{"formula": "ZnO (zinc monoxide)", "sg": "F-43m, #216", "case": "biaxial ε_∥ = -0.8%, (110) plane", "xc": "MACE-MPA-0 (machine-learned potential)", "volume [Å³ per atom]": 12.3, "measured": "unstrained ZnO (P63mc): volume 11.80 Å³/atom (diffraction)"}
{"formula": "SrAgPO4", "sg": "Cmcm, #63", "xc": "hybrid DFT (HSE06)", "volume [Å³ per atom]": 14.2}
{"formula": "B2 VRu", "case": "biaxial ε_∥ = -1.5%, (110) plane", "xc": "DFT-LDA", "volume [Å³ per atom]": 12.8, "measured": "unstrained VRu (Pm-3m): volume 13.37 Å³/atom (diffraction)"}
{"formula": "NaHS (sodium sulfhydrate)", "sg": "P21/m, #11", "xc": "WC", "volume [Å³ per atom]": 16.5}
{"formula": "tetragonal barium tungsten oxide", "xc": "PET-OMat-S (machine-learned potential)", "volume [Å³ per atom]": 17.7}
{"formula": "Ti3Au", "sg": "P4/mmm, #123", "xc": "HSE12s", "volume [Å³ per atom]": 17.0, "measured": "Ti3Au (Pm-3m): volume 17.83 Å³/atom (diffraction)"}
{"formula": "AgZnIn", "sg": "F-43m, #216", "xc": "hybrid DFT (HSE06)", "volume [Å³ per atom]": 21.5}
{"formula": "Hf4GaSi", "sg": "I422, #97", "xc": "MACE-MPA-0 (machine-learned potential)", "volume [Å³ per atom]": 19.0}